DFT results

With PBEsol, we obtain for ordered Ge0.5Si0.5C [No. 160] (+1% biaxial strain in the (11-20) plane) an E(ε) − E(0) of 3.391 meV atom⁻¹ and a mean in-plane normal stress in the tension-positive convention of 4.929 GPa.
With PBEsol, we obtain for NaInW2O8 (sodium indium tungstate) [No. 13] (P2/c order with 0% unlike pairs) a formation energy from the elements of -2.11 eV per atom.
Measurements on AgBr (phase not stated) find a Debye temperature of 144 K (100 to 300 K, calorimetric, chosen to fit specific heat at 100-300 K). With PBEsol, we obtain for AgBr (silver bromide) [No. 216] a Debye temperature Θ_D from the average sound velocity of 94.66 K.
With MACE-MPA-0 (machine-learned potential), we obtain for SnSi2Ge3 [No. 156] (-1.5% uniaxial strain along [1-100]) an E(ε) − E(0) of 1.498 meV atom⁻¹ and a uniaxial stress σ (positive in tension) of -1.318 GPa.
With PET-OMat-S+D3(BJ) (machine-learned potential), we obtain for In4Ga4S3Se5 [No. 156] a bulk modulus K of 30 GPa.
Calculations on Pb3SnTi2O9 [No. 99] with PBE (remark: without LO-TO splitting) yield a top zone-centre optical mode of 854 cm⁻¹.
With PBEsol, we obtain for ordered Sc0.5In0.5N [No. 166] (+1% biaxial strain in the (0001) plane) a lattice parameter along the a axis of 3.284 Å, a c lattice constant of 15.48 Å, a crystal density of 6.469 g/cm³, a mean distance to the closest neighbouring atom of 2.275 Å, a minimum distance from N to its nearest neighbors of 2.256 Å and a d_max from N to its first coordination shell of 2.332 Å.
When MgO (Fm-3m) at ambient pressure is measured, the band gap is 7.7 eV (approximate). With PBEsol, we obtain for h-BN-type magnesium oxide (at 8 GPa) a calculated direct gap E_g,dir of 3.550 eV.
Experiment gives InS (Pnnm) a smallest direct gap of 2.44 eV (single crystal, 300 K, optical measurements). With GW (G0W0@PBE), we obtain for orthorhombic InS [Pnnm] a calculated direct gap E_g,dir of 2.213 eV.
With PBEsol, we obtain for Tl2CdTiTe4 [I-42m] a calculated direct gap E_g,dir of 1.001 eV.
Calculations on Pb5CdS4Se2 [No. 12] with PBE yield a crystal density of 7.327 g/cm³, a mean distance to the closest neighbouring atom of 2.870 Å, a lattice parameter along the a axis of 21.82 Å, a b-axis lattice constant of 4.273 Å, a c lattice constant of 7.369 Å and an interaxial angle β in the conventional cell of 108.9 °.
With SCAN, we obtain for zinc-blende indium phosphide (+2% biaxial strain in the (001) plane) a lowest q = 0 optical phonon frequency ν_opt (minus sign if imaginary) of 267.0 cm⁻¹.
Calculations on RuCoNiAl3 [No. 99] (on the lattice of RuIrNiAl3) with PBE yield a directionally averaged resistivity–mean free path product of 14.82 10⁻¹⁶ Ω m², a basal-plane ρλ of 11.86 10⁻¹⁶ Ω m² and a ρλ along the c-axis of 29.63 10⁻¹⁶ Ω m².
Calculations on berlinite aluminum phosphate [No. 152] with optB88-vdW yield a conduction-band effective mass of 0.54 mₑ.
With PET-OMAD-S (machine-learned potential), we obtain for PbSiSb2 [No. 160] a volume of 30.9 Å³ per atom.
With PBE0, we obtain for ordered Cd0.5Zn0.5S [No. 115] (on the lattice of CdZnSe2) a calculated direct gap E_g,dir of 2.614 eV.
With LDA, we obtain for TiPdTe4 [No. 10] a calculated energy band gap of 0.00 eV.
Calculations on ordered Sn0.5Si0.5O2 [No. 51] (at 3 GPa) with GLLB-SC (remark: doubtful) yield a hole conductivity effective mass (directional harmonic mean) of 1.825 mₑ.
With PBE, we obtain for Ba3HfZr2O9 [No. 65] (remark: doubtful: it includes the strain energy of another functional's geometry) a formation energy from the elements of -3.32 eV per atom.
With HSE06, we obtain for SnHgSe2 [No. 8] a calculated energy band gap of 0.49 eV.
Calculations on h-boron nitride (+2% uniaxial strain along [1-100], other dimensions held) with GFN1-xTB (tight binding) yield a conduction-band effective mass of 0.72 mₑ.
Calculations on Ag2FeSiO4 [No. 7] with r²SCAN yield a largest on-site spin moment of 3.690 μB.
In the lab, LiCoF4 (P21/c) shows an ordered moment of 3.62 μB (for Co, at 2 K, by neutron diffraction, on a powder). Calculations on LiCoF4 [No. 14] (+2% uniaxial strain along [010]) with PBE yield a largest on-site spin moment of 3.019 μB, an E(ε) − E(0) of 0.448 meV atom⁻¹ and a uniaxial stress σ (positive in tension) of 0.951 GPa.
Measurements on unstrained MgS (Fm-3m) find a volume of 17.61 Å³/atom (diffraction). Calculations on MgS (magnesium sulfide) [No. 186] (+1.2% biaxial strain in the (0001) plane) with PET-OMAD-S+D3(BJ) (machine-learned potential) yield a volume of 22.1 Å³ per atom.
Calculations on GeSiS2Se2 [C2] with PBEsol yield a formation energy from the elements of -0.39 eV per atom.
Calculations on Ti3VSi4 [No. 47] (+3% biaxial strain in the (010) plane, other dimensions held) with MACE-MPA-0 (machine-learned potential) yield an E(ε) − E(0) of 29.43 meV atom⁻¹ and a mean in-plane normal stress in the tension-positive convention of 9.924 GPa.
Calculations on W3MoTe8 [P-6m2] with rev-vdW-DF2 yield a volume of 26.8 Å³ per atom.
With rev-vdW-DF2, we obtain for Sn2SbAsTe5 [No. 156] a crystal density of 6.359 g/cm³, a mean distance to the closest neighbouring atom of 3.055 Å, a lattice parameter along the a axis of 4.332 Å, a c lattice constant of 17.23 Å and a mean bond length between the Sn site and its 6 nearest neighbours of 3.152 Å.
Calculations on a sheet of BiInSb2Te6 (+1.2% biaxial strain in its plane) with PBE+D3 (remark: doubtful) yield an electron affinity χ of 4.58 eV.
With optB88-vdW, we obtain for WMoSe2Te2 [No. 156] (at 4.5 GPa) a calculated direct gap E_g,dir of 1.113 eV.
Calculations on TaNb2ZrN4 [No. 160] with LDA yield an average DOS within approximately ±0.2 eV of the Fermi level of 0.424 states/eV per atom.
Calculations on a two-dimensional crystal of MoS2 (molybdenum disulfide) (+3% uniaxial strain along a shortest lattice vector, other dimensions held) with PW91 (remark: doubtful: the k-points may have missed a band edge, or a crossing of bands) yield an electron affinity χ of 4.63 eV.